Computed values

Compound & Symmetry & System & lab value & Functional & Remark & Result \\
\hline
trigonal Ba₂NF & P3̄m1, No. 164 & (0001) in-plane biaxial strain of +4.5% & - & PBEsol & - & volume 23 Å³/atom \\
tetragonal TaVRu₂ & P4/mmm, No. 123 & (001) in-plane biaxial strain of -2.25% & - & PBEsol & - & volume 14 Å³/atom \\
TiMoN2 & P-3m1 & - & - & PBE & - & formation energy -1.0 eV/atom \\
orthorhombic Sb₂SSeI₂ & Pmn2₁, No. 31 & [010] axis strained uniaxially by +2.4% & - & PBE+D3(BJ) & - & electron effective mass 0.32 m_e \\
trigonal NbS₂ & P3̄m1, No. 164 & cell parameters taken from PtS₂ & - & PBE+D3(BJ) & - & mean distance to the nearest neighbour 2.468 Å; mean distance from the Nb site to its 6 nearest neighbours 2.468 Å \\
hexagonal Ti₆SeS₅ & P6̄m2, No. 187 & (0001) in-plane biaxial strain of +1.5% & - & PBE & - & density of states within about 0.4 eV of the Fermi level 0.641 states/eV per atom \\
monoclinic YSc₄N₅ & C2/m, No. 12 & - & - & PET-OMat-S (machine-learned potential) & - & lowest optical phonon at the zone centre (negative if imaginary) 174.9 cm⁻¹ \\
γ-CuI & - & external pressure of 8 GPa & CuI (F-43m) at ambient pressure: band gap = 3.0 eV (approximate) & GFN1-xTB (tight binding) & - & theoretical smallest direct gap 2.870 eV \\
trigonal Pb₃C₂Ge & P3m1, No. 156 & - & - & LDA & - & volume 22 Å³/atom \\
trigonal CdZnS₂ & P3m1, No. 156 & - & - & PBEsol & - & lattice constant a 3.938 Å; lattice constant c 13.06 Å; density 4.581 g/cm³; mean distance to the nearest neighbour 2.389 Å; shortest distance from S to its first shell of neighbours 2.314 Å; longest distance from S to its first shell of neighbours 2.513 Å \\
Mg3Sb2 & P-3m1 & - & - & PBE & - & theoretical smallest direct gap 1.140 eV \\
orthorhombic CuNiWO₄ & Cmcm, No. 63 & - & - & r2SCAN & - & magnetic moment 0.0 μB/atom \\
Al3BN4 & Pm & - & - & PET-MAD-S 1.6 (machine-learned potential) & - & formation energy -1.4 eV/atom \\
trigonal YLuO₃ & P3m1, No. 156 & (0001) in-plane biaxial strain of -1% & - & PBE & - & theoretical band gap 4.0 eV \\
trigonal Cs₂NaPb₃I₉ & P3̄m1, No. 164 & - & - & PET-OMAD-S (machine-learned potential) & - & volume 49 Å³/atom \\
TiNbO4 & Cmmm & -0.75% uniaxial strain along [100] & - & PET-MAD-S 1.6 (machine-learned potential) & - & energy relative to the unstrained cell 0.881 meV/atom; uniaxial stress, positive in tension -3.349 GPa \\
hexagonal BaHfNi₄Al₆ & P6/mmm, No. 191 & (0001) in-plane biaxial strain of -2.4% & - & PBEsol & - & strain normal to the (0001) plane 1.532 % \\
SiO2 & P6222 & - & volume = 13.23 Å³/atom (diffraction) & LDA & - & volume 14 Å³/atom \\
Al3InAs4 & P-43m & +1% uniaxial strain along [110] & - & PBE & - & energy relative to the unstrained cell 0.698 meV/atom; uniaxial stress, positive in tension 0.911 GPa \\
Al2NP & R3m & +1.6% uniaxial strain along [1-100] & - & r2SCAN+D3(BJ)-ATM & without LO-TO splitting & highest zone-center phonon 663 cm-1 \\
trigonal Mo₂S₃Te & P3m1, No. 156 & (0001) in-plane biaxial strain of -4.5% & - & LDA+SOC & - & hole mass (harmonic mean over directions) 0.780 m_e \\
tetragonal Cd₂SSe & P4̄m2, No. 115 & (001) in-plane biaxial strain of -3% & - & r2SCAN & - & energy relative to the unstrained cell 7.389 meV/atom; mean in-plane stress, positive in tension -1.479 GPa \\
rhombohedral MoS₂ & - & (0001) in-plane biaxial strain of -1.5% & unstrained MoS2 (P63/mmc): highest zone-centre phonon = 470 cm⁻¹ (300 K, infrared reflectivity) & LDA & without LO-TO splitting & highest zone-center phonon 476 cm-1 \\
awaruite (FeNi₃) & - & - & C11 = 246 GPa (298 K), C12 = 148 GPa (298 K), C44 = 123 GPa (rectangular parallelepiped resonance) & SevenNet-0 (machine-learned potential) & - & shear modulus (Hill average) 54.55 GPa; Young's modulus (Hill average) 148.2 GPa; elastic constant C11 218.6 GPa; elastic constant C12 152.2 GPa; elastic constant C44 76.12 GPa; Poisson's ratio (Hill average) 0.358 \\
YHf2Zr & Pmm2 & +1.2% uniaxial strain along [001] & - & PET-MAD-S 1.6 (machine-learned potential) & - & lowest optical phonon at the zone centre (negative if imaginary) 73.12 cm⁻¹ \\
CaTiCo10 & P6/mmm & - & - & PET-OMat-S (machine-learned potential) & - & formation energy 0.1 eV/atom \\
orthorhombic GaAl₂Sb₂As & Imm2, No. 44 & (001) in-plane biaxial strain of +1% & - & PW91 & - & energy relative to the unstrained cell 1.454 meV/atom; mean in-plane stress, positive in tension 0.824 GPa \\
orthorhombic CaCdZn & Ima2, No. 46 & (001) in-plane biaxial strain of -1.5% & - & PBE & - & lattice constant a 4.712 Å; lattice constant b 7.896 Å; lattice constant c 7.629 Å; density 5.098 g/cm³; mean distance to the nearest neighbour 2.844 Å; shortest distance from Cd to its first shell of neighbours 2.737 Å \\
VReSe4 & P-6m2 & on the lattice of WReSe4 & - & PBE+D3(BJ) & - & density of states within about 0.2 eV of the Fermi level 0.763 states/eV per atom; spin polarisation near the Fermi level -4.19 %; largest spin moment on one atom 0.663 μB \\
cubic ZrCo₂ & Fd3̄m, No. 227 & - & - & r2SCAN & - & density of states within about 0.2 eV of the Fermi level 1.184 states/eV per atom \\
trigonal Re₂SSe₂Te & P3m1, No. 156 & - & - & rSCAN & - & density of states within about 0.2 eV of the Fermi level 0.811 states/eV per atom \\
Al2PAs & R3m & -1.5% uniaxial strain along [11-20] & - & PBE+D4 & - & volume 21 Å³/atom \\